Computed values

LDA gives C4O2Se4 (P21/c) a volume of 17.4 Å³/atom. HSE06+D3(BJ) predicts that CuSiO3 (Pmma) (-2.4% biaxial strain in the (001) plane, other dimensions held) (remark: not the ground state) has a calculated band gap of 3.74 eV. Experiment gives unstrained CuSiO3 (dehydrated dioptase, R-3) a band gap of 3.52 eV (powder, 300 K, UV-VIS reflectance). PBEsol predicts that C24H56BiI9N4 (No. 2) (uniaxial [010] strain of -1.5%) has a volume of 12.4 Å³/atom. In the lab, unstrained C24H56BiI9N4 (P-1) shows a volume of 12.49 Å³/atom (290 K, diffraction). MS1 predicts that Mo2W3Nb4 (No. 164) has a calculated band gap of 0.00 eV. DD-r2SCANH gives C10H10O2S2 (C2/c) a calculated smallest direct gap of 6.441 eV. EAM (force field) gives Ni3Co5 (No. 119) a lowest optical phonon at the zone centre (negative if imaginary) of 148.1 cm⁻¹. PBEsol gives hexagonal SrNiO3 (P63/mmc) (+2.4% biaxial strain in the (11-20) plane) an energy relative to the unstrained cell of 9.407 meV/atom and a mean in-plane stress, positive in tension of 5.159 GPa. r²SCAN predicts that ordered Hf0.5Zr0.5N (No. 187) has a density of states within about 0.2 eV of the Fermi level of 0.259 states/eV per atom.